crystal, space group, system, experimental value, method, remark, result
MgScGaO₄, "R3m, No. 160", -, -, DFT-r2SCAN, -, lattice parameter a 3.304 Å; c-axis length 25.06 Å
Si2GeC, Cm, "(010) surface, 3.4 Å film", -, DFT-PBEsol, -, calculated smallest valence-to-conduction band gap at the same k-point 0.921 eV
In2PAs, P3m1, "(11-20) surface, 4.3 Å film", -, HSE03, -, calculated band-gap energy 2.4 eV
WSn2, P6222, "(0001) surface, 10.0 Å film", -, DFT-HSE06, -, calculated band-gap energy 0.0 eV
HfTiSi₄, "Amm2, No. 38", -, -, SevenNet-l3i5 (machine-learned potential), -, atomic volume 15 Å3/atom
Ce₂NiSi₃ (112̄0) surface, "P6̄m2, No. 187", film thickness 4.0 Å, -, DFT-r2SCAN, -, density of states within about 0.2 eV of the Fermi energy 1.605 states/eV per atom
Mo₄Ge₅Si₃, "Pm, No. 6", "arsenic at the germanium position (site 1 of 5), 20% As substitution", -, DFT-PBEsol, -, density of states within about 0.4 eV of the Fermi energy 0.221 states/eV per atom
TaNbTe₅Se₃, "P1, No. 1", -, -, PBE+SOC, -, calculated band-gap energy 0.0 eV
In₂SiS, "R3m, No. 160", -, -, DFT-PBEsol, -, density of states within about 0.4 eV of the Fermi energy 0.189 states/eV per atom
BaMn₂Sb₂, "I4/mmm, No. 139", -, "ordered moment 3.83 μB (for Mn, at 6 K, by neutron diffraction, on a single crystal)", DFT-PBEsol, -, max. atomic spin moment m_s 3.509 Bohr magnetons
ThOS, P4/nmm, "(100) surface, 3.9 Å film", -, DFT-PBEsol, -, VBM depth below vacuum 6.5 eV
hexagonal CdSe, -, -, volume 28.05 Å³/atom (diffraction), PET-OMat-S (machine-learned potential), -, atomic volume 30 Å3/atom
CoCuSn₂ (112̄0) surface, "P3̄m1, No. 164", film thickness 6.0 Å, -, DFT-PBEsol, -, average nearest-neighbor distance ⟨d_NN⟩ 2.524 Å; geometric slab thickness excluding atomic radii 3.876 Å; shortest nearest-neighbor distance 2.506 Å
NaCuAs, "P6₃/mmc, No. 194", "neutral arsenic monovacancy, vs. pure elements, 24 atoms/cell", -, SevenNet-0 (machine-learned potential), "doubtful: the cell, or its vacuum, may be too small for this result", formation enthalpy 1.4 eV
Al3PAs2, P3m1, "(11-20) surface, 4.0 Å film", -, DFT-PBE, -, specific surface energy 0.6 J m⁻²
MgHgSeTe, "P3m1, No. 156", "aluminum at the magnesium position, 11.1% Al substitution", -, DFT-r2SCAN, -, "lattice parameter a 4.493 Å; c-axis length 7.208 Å; ⟨d_NN⟩ (dopant site, 4-fold coordination) 2.587 Å; volume change per atom 0.227 %"